Simulation summary

NaCl-type SrS, uniaxial strain ∥ [111]: +1.2% by PET-MAD-S 1.6+D3(BJ) (machine-learned potential) -> orientation-averaged phonon thermal conductivity at 300 K 13.67 W m⁻¹ K⁻¹, lattice thermal conductivity κ⊥ (normal to c) at 300 K 13.69 W m⁻¹ K⁻¹, κL along the c axis at 300 K 13.64 W m⁻¹ K⁻¹, Tr(κL)/3 at 300 K with zero isotopic mass variance 13.78 W m⁻¹ K⁻¹
δ-LiAlO2 by DFT (PBEsol) -> C33 210.0 GPa, C44 164.6 GPa, Poisson's ratio (Hill) 0.177, aggregate compressional wave velocity VP 9.822 km s⁻¹, aggregate shear-wave velocity VS 6.151 km s⁻¹, Debye temperature derived from elastic moduli 1016 K [measured: LiAlO2 (phase not stated): Debye temperature = 676 K (calorimetric, low-temperature heat capacity)]
TiMoN (space group I-4m2, no. 119) by DFT (PBEsol) -> basal-plane ρλ 17.32 10⁻¹⁶ Ω m², product of resistivity and electron mean free path along the c direction 15.85 10⁻¹⁶ Ω m², Poisson's ratio (Hill) 0.283, aggregate compressional wave velocity VP 7.318 km s⁻¹, aggregate shear-wave velocity VS 4.029 km s⁻¹, Debye temperature derived from elastic moduli 588.9 K
K2Mg2SbP (space group Imma, no. 74) by DFT (PBEsol) -> ΔEf -0.61 eV atom⁻¹
Zr2InN MAX phase by DFT (PBEsol) -> mean density of states in a window of roughly ±0.2 eV centred on EF 0.407 states/eV per atom
rock-salt ZrN (space group Fm-3m) by DFT (PBEsol) -> volume 11.8 A^3/atom [measured: volume = 11.99 Å³/atom (diffraction)]
YScAl2N4 (space group R-3m) by DFT (PBEsol) -> C13 96.59 GPa, C33 463.3 GPa, C44 123.0 GPa, Poisson's ratio (Hill) 0.251, aggregate compressional wave velocity VP 8.927 km s⁻¹, aggregate shear-wave velocity VS 5.151 km s⁻¹
PdCuSn2 (space group P-3m1, no. 164) by PET-OMat-S (machine-learned potential) -> Voigt–Reuss–Hill shear modulus 21.20 GPa, Young's modulus E in the Hill approximation 58.82 GPa, C11 102.7 GPa, C12 85.47 GPa, C13 69.72 GPa, C33 129.4 GPa